Simulation summary

compound; space group; functional; volume per atom [Å^3/atom]; expt.
strontium sulfate; No. 60; r2SCAN meta-GGA; 13.5; SrSO4 (Pnma): volume 12.83 Å³/atom (diffraction)
NbCu₃BaO₅; No. 12; r2SCAN meta-GGA; 14.3; -
CsKAg4Te2Se; C2/m; r2SCAN+rVV10; 29.0; -
Au₃Mn₂; No. 139; r2SCAN+rVV10; 16.4; -
NbAl₃O₆; No. 11; r2SCAN meta-GGA; 10.2; -
V₃LaO₆; No. 63; r2SCAN+U; 12.9; -
HfZnO₃; No. 29; r2SCAN meta-GGA; 11.1; -
Al₅InMn₃; No. 63; r2SCAN meta-GGA; 16.7; -